orthorhombic ZrNiSi2 (space group Pmn2_1) by DFT (PBEsol) => density of states N(E) averaged over approximately EF ± 0.2 eV 0.292 states/eV per atom
hexagonal BaAlGa (space group P-6m2) by PET-MAD-S 1.6 (machine-learned potential) => wavenumber of the lowest-lying optical phonon at the Brillouin zone centre (negative if imaginary) 91.05 cm^-1
trigonal Mo2SSe3 (space group P3m1), biaxial ε∥ = -0.75%, (0001) plane by RPBE => theoretical min. direct gap 1.268 eV
wurtzite LiBr (space group P63mc) by DFT (PBE) => theoretical min. direct gap 4.911 eV; vs experiment: LiBr (NaCl structure, Fm-3m): band gap 7.6 eV
monoclinic Ga5AlP4As2 (space group Cm), biaxial ε∥ = -3%, (100) plane by HSE06@PBE => theoretical min. direct gap 2.118 eV
MoN (space group P63/mmc), +1% biaxial strain in the (0001) plane by MACE-MPA-0 (machine-learned potential) => ΔE vs. the undeformed cell 4.777 meV per atom, average in-plane stress (σxx + σyy)/2 (tensile > 0) 7.500 GPa
defect chalcopyrite CdGa2Te4 (space group I-4) by DFT (PBE) => theoretical min. direct gap 1.054 eV
tetragonal La2PtO4 (space group I4/mmm) by MACE-MPA-0 (machine-learned potential) => volume per atom 15.5 Å³/atom
rhombohedral MoNbSi2 (space group R-3m), same cell size and shape as TaNbSi2 by revTPSS => density of states N(E) averaged over approximately EF ± 0.2 eV 0.938 states/eV per atom, average Fermi velocity 3.736 10⁵ m/s
monoclinic Ta3VN4O4 (space group Cm), [010] axis strained uniaxially by +1.5% by RPBE => ΔE vs. the undeformed cell 2.359 meV per atom, σ_uniaxial (tensile > 0) 3.769 GPa
hexagonal Ge3C (space group P6_3mc) by PET-OMat-S (machine-learned potential) => isotropic shear modulus μ (Hill approximation) 46.83 GPa, polycrystalline Young's modulus (Hill) 117.8 GPa, stiffness matrix element C11 127.8 GPa, stiffness matrix element C12 46.00 GPa, stiffness matrix element C13 52.54 GPa, stiffness matrix element C33 185.9 GPa
trigonal B6Sb5N (space group P31m) by MACE-MPA-0+D3(BJ) (machine-learned potential) => volume per atom 15.7 Å³/atom
monoclinic Zn2Si2S3Te3 (space group C2/m), [001], [010] shear strain component = +3% by DFT (PBEsol) => density of states N(E) averaged over approximately EF ± 0.2 eV 0.273 states/eV per atom, ΔE vs. the undeformed cell 1.366 meV per atom, shear stress component 0.659 GPa
monoclinic Al4As3Sb (space group Cm), biaxial ε∥ = +1.5%, (010) plane by DFT-LDA => volume per atom 24.3 Å³/atom
spinel GeFe2O4 by MACE-MPA-0 (machine-learned potential) => volume per atom 11.3 Å³/atom; vs experiment: volume 10.63 Å³/atom (diffraction)
LaVO2S (space group P4/mmm) by SevenNet-l3i5 (machine-learned potential) => volume per atom 15.0 Å³/atom
RuNiAl2 (space group P4/mmm), +2.4% uniaxial strain along [001] by PET-OMat-S (machine-learned potential) => ΔE vs. the undeformed cell 4.915 meV per atom, σ_uniaxial (tensile > 0) 4.883 GPa
Mg2NiAgSb2 (space group I-4c2) by DFT (PBE) => theoretical band gap on the k-point mesh, which may exceed the true gap (0 if below 0.1 eV) 0.00 eV
hexagonal InTe (space group P6_3/mmc), same cell size and shape as InSe by PBE+D3(BJ) => K0 60 GPa; vs experiment: InTe (I4/mcm): bulk modulus 28.7 GPa (high-pressure diffraction)
InGaP2 (space group P3m1) by r2SCAN meta-GGA => volume per atom 23.0 Å³/atom
Hg2TeS (space group P-4m2) by BLYP (remark: without LO-TO splitting) => maximum zone-center phonon frequency (no LO-TO splitting) 177 cm^-1
trigonal Pt2HgTe3 (space group P-3m1) by DFT (PBEsol) => volume per atom 24.2 Å³/atom
Rb5AgTe3 (space group P-62m), at 4 GPa by DFT (PBEsol) => theoretical min. direct gap 0.973 eV
cubic perovskite BaMoO3, biaxial ε∥ = +2%, (110) plane by AM05 (remark: doubtful: the k-mesh, or the interpolation on it, may be too coarse) => density of states N(E) averaged over approximately EF ± 0.2 eV 0.387 states/eV per atom